Calculated properties

We ran HSEsol on orthorhombic PdSeS in #29 and found that its computed electronic band gap is 0.7 eV. When PdSeS (alloy, Pbca) is measured, the band gap is 0.65 eV.

We ran MACE-MPA-0 (machine-learned potential) on orthorhombic Hf2ZrNbO8 in #25 (remark: without LO-TO splitting) and found that its ω_max(Γ) is 683 cm^-1.